- HfPd8Al2 (Immm), (001) surface, 12.2 Å film: r2SCAN density of electronic states g(E) within roughly 0.2 eV on either side of the Fermi level 0.303 states/eV per atom
- CoCu3Al4 (P4/mmm), (110) surface, 4.1 Å film: PBEsol surface formation energy 1.5 J/m²
- CoAgCu₄ (P4mm), (110) surface, 7.3-Å-thick slab: EAM (force field) surface formation energy 1.4 J/m²
- Lu2SiO5 (P21/c): CAM-B3LYP calculated largest spacing between adjacent energy levels near the Fermi level 9.492 eV, calculated energy gap between occupied and unoccupied states 9.492 eV; vs lab value: Lu2SiO5 (C2/c): optical gap = 6.6 eV (8 K)
- In2Al6As7Sb (P3m1), Si substituting for Al (site 1 of 6), 1 in 18: r2SCAN+D3(BJ)-ATM calculated energy gap between occupied and unoccupied states 0.000 eV
- Li₂PtBr₆ (P-31m), 2D sheet, 1L: HSE06+BSE binding energy of the lowest zero-momentum exciton 2.374 eV, optical gap (lowest bright exciton) 1.952 eV
- TiCo₃Al₂ (Cmmm), (010) surface, 12.2-Å-thick slab: BEEF-vdW (remark: doubtful: it includes the strain energy of another functional's geometry) surface formation energy 2.2 J/m²
- Bi₂SSeCl₂ (P3m1), point defect Y_Bi (next to 3 Cl and 3 Se), substituted fraction x = 1/8: MACE-MPA-0+D3(BJ) (machine-learned potential) energy of substitution -4.2 eV